Calculated properties

Q: What does HSE06+D3(BJ) give for Si₂C₃ (Imma)?
A: The volume is 10 Å³ per atom.

Q: What does DFT (r2SCAN) give for Y₃GaO₆ (R3)?
A: The volume is 13 Å³ per atom.

Q: What does PET-OMat-S (machine-learned potential) give for InAlSb₂ (P3m1)?
A: The volume is 33 Å³ per atom.

Task: estimate the DFT-PBEsol result for Hf₄C₃ (R-3m).
Answer: volume 14 Å³ per atom

Q: What does DFT-PBEsol give for Mg3ZnPb2S4Se2 (P1)?
A: The volume is 26 Å³ per atom.

Task: estimate the r2SCAN+D3(BJ)-ATM result for RhIn₂ (Pnma).
Answer: volume 19 Å³ per atom

Task: estimate the DFT-PBEsol result for post-perovskite MgGeO3 (Cmcm) (+1% biaxial strain in the (100) plane).
Answer: volume 9 Å³ per atom
Experimentally, unstrained MgGeO3 (C2/c) has a volume of 10.88 Å³/atom (293 K, diffraction).

Q: What does DFT (r2SCAN) give for SnGe (C2/m)?
A: The volume is 23 Å³ per atom.

Q: What does GFN1-xTB (tight binding) give for Si₇C (Pm)?
A: The volume is 19 Å³ per atom.

Q: What does DFT-PBEsol give for W₂Pd₂AgAu (Imma)?
A: The volume is 16 Å³ per atom.

Task: estimate the rev-vdW-DF2 result for SnSe (P63mc).
Answer: volume 29 Å³ per atom
In the lab, SnSe (Fm-3m) shows a volume of 27.27 Å³/atom (diffraction).

Task: estimate the r2SCAN+rVV10 result for ScInAl₂N₄ (Cmmm) (6 GPa).
Answer: volume 10 Å³ per atom

Q: What does DFT-PBEsol give for Pd4Cu3Sn2 (C2/m) (+2% biaxial strain in the (100) plane)?
A: The volume is 15 Å³ per atom.

Task: estimate the BEEF-vdW result for IrSeBr (Pmmn).
Answer: volume 26 Å³ per atom

Q: What does DFT-PBEsol give for β-CsSnBr₃?
A: The volume is 38 Å³ per atom.

Task: estimate the PET-OMat-S (machine-learned potential) result for NbCrTi₄Si₂C₈ (Pm).
Answer: volume 12 Å³ per atom

Task: estimate the DFT-PBEsol result for Sc₂Hf₂Pd₉Pt₃ (Cm).
Answer: volume 15 Å³ per atom

Q: What does DFT (r2SCAN) give for Sc₃TaSn₂ (P-3m1)?
A: The volume is 21 Å³ per atom.

Task: estimate the MACE-MPA-0+D3(BJ) (machine-learned potential) result for GeS₂ (P4₂/nmc).
Answer: volume 22 Å³ per atom
As measured, GeS2 (I-42d) has a volume of 22.88 Å³/atom (diffraction).

Task: estimate the SevenNet-0 (machine-learned potential) result for NbWCN (P3m1) (9 GPa).
Answer: volume 11 Å³ per atom

Task: estimate the DFT-PBEsol result for PbZn₂Se₂Te (P3m1).
Answer: volume 28 Å³ per atom

Task: estimate the DFT (r2SCAN) result for MgIrZn₂O₆ (R3).
Answer: volume 10 Å³ per atom

Q: What does DFT-PBEsol give for Y3SnC (Pm-3m)?
A: The volume is 23 Å³ per atom.

Task: estimate the DFT-PBEsol result for AgAu₂CoIn₂ (P3m1).
Answer: volume 17 Å³ per atom